DFT results

crystal & space group & case & experiment & method & remark & result \\
\hline
Ti4AuTl3 & P4/mmm & - & - & SevenNet-l3i5 (machine-learned potential) & doubtful: it relaxed to a cell whose proportions differ from the given one's by over 8% & ΔEf -0.02 eV/atom \\
post-aragonite calcium carbonate & - & at 2 GPa & - & AM05 & doubtful & electron effective mass 1.90 m₀ \\
K2BaIrO5 & Immm & at 6 GPa & - & BLYP & - & mean density of states in a window of roughly ±0.2 eV centred on EF 0.637 states/eV per atom \\
CrVO4-type indium orthovanadate & - & - & volume 13.53 Å³/atom (diffraction) & r2SCAN+rVV10 & - & V/N 13.3 A^3/atom \\
Cr2TiTe2Se2 & Cm & -0.5% uniaxial strain along [100] & - & PBEsol & - & lattice parameter a 13.54 Å; cell length b 3.710 Å; cell parameter along the c axis 6.656 Å; ρ_calc 6.413 g/cm3; mean nearest-neighbour (NN) spacing 2.565 Å; shortest bond length from Ti to its first coordination sphere 2.544 Å \\
YTaN2O & P4mm & at 10 GPa & - & HSE12s+SOC & - & V/N 12.5 A^3/atom \\
tin ditelluride (SnTe2) & Pa-3 & relaxed from the pyrite structure & - & rVV10 & - & bulk modulus B0 31 GPa \\
Hf4InSn & Cmmm & - & - & r2SCAN & - & ΔEf -0.26 eV/atom \\
ordered Ge0.5Sn0.5HfC & I-4m2 & - & - & PET-MAD-S 1.6 (machine-learned potential) & doubtful: it relaxed to a cell whose proportions differ from the given one's by over 8% & ΔEf 0.23 eV/atom \\
Hf7NbC2N2 & Pmm2 & - & - & HSE12s & - & mean density of states in a window of roughly ±0.4 eV centred on EF 0.354 states/eV per atom \\
C6H2B2Cl2S4 & P-1 & - & - & r2SCAN+D4 & - & V/N 17.9 A^3/atom \\
Sr2Au6In & Fm-3m & - & - & r2SCAN & - & V/N 23.9 A^3/atom \\
RhBiSe & P213 & at 1.5 GPa & - & HSE06 & - & threshold energy for strong absorption (10 per micrometer) 1.432 eV; R at 589 nm 49.98 %; refractive index at 589 nm 4.620; extinction coefficient k at 589 nm 2.316; refractive index at 193 nm 1.239; extinction coefficient k at 193 nm 2.081 \\
AcCd2BiO6 & R3 & R3 ordering, 62% unlike pairs & - & HSE06 & - & lattice parameter a 5.826 Å; cell parameter along the c axis 15.18 Å; ρ_calc 8.450 g/cm3; mean nearest-neighbour (NN) spacing 2.169 Å \\
Mo & P63/mmc & - & - & r2SCAN & - & mean density of states in a window of roughly ±0.2 eV centred on EF 1.162 states/eV per atom; average electron speed at the Fermi level 5.445 10⁵ m/s; energy relative to the body-centred cubic (bcc) structure 495.6 meV atom⁻¹ \\
NdScAs & I4/mmm & - & - & PBEsol & - & ρ_calc 6.361 g/cm3; mean nearest-neighbour (NN) spacing 2.923 Å; lattice parameter a 4.170 Å; cell parameter along the c axis 15.86 Å; average As-site bond length (9 nearest neighbors) 2.985 Å \\
ordered AlAs0.375Sb0.625 & R3m & at 8 GPa & - & HSE06 & - & change in cell volume -9.866 % \\
wurtzite-derived Mg2PN3 & - & +0.75% axial strain in the [001] direction & unstrained Mg2PN3 (Cmc21): volume 10.87 Å³/atom (diffraction) & r2SCAN & - & V/N 10.8 A^3/atom \\
Cu4ZnGa3 & R-3m & in the unit cell of Co4ZnGa3 & - & r2SCAN & - & mean density of states in a window of roughly ±0.2 eV centred on EF 0.191 states/eV per atom \\
Sc2Ag & I4/mmm & - & - & r2SCAN & - & ρ_calc 4.982 g/cm3; mean nearest-neighbour (NN) spacing 2.958 Å; lattice parameter a 3.319 Å; cell parameter along the c axis 11.97 Å; average Ag-site bond length (8 nearest neighbors) 2.958 Å \\
Cs2PdHg2Cl8 & C2/m & - & - & r2SCAN+rVV10 & - & ΔEf -1.34 eV/atom \\
SnMg2S3 & P3m1 & - & - & HSE06 & - & computed lowest direct bandgap 1.836 eV \\
hexagonal close-packed elemental rhodium & - & - & Rh (Fm-3m): volume 13.75 Å³/atom (diffraction) & PBEsol & - & V/N 13.7 A^3/atom \\
CoCuAuNi2 & P4mm & biaxial ε∥ = -0.8%, (001) plane & - & HISS & - & magnetization M 0.73 Bohr magnetons per atom \\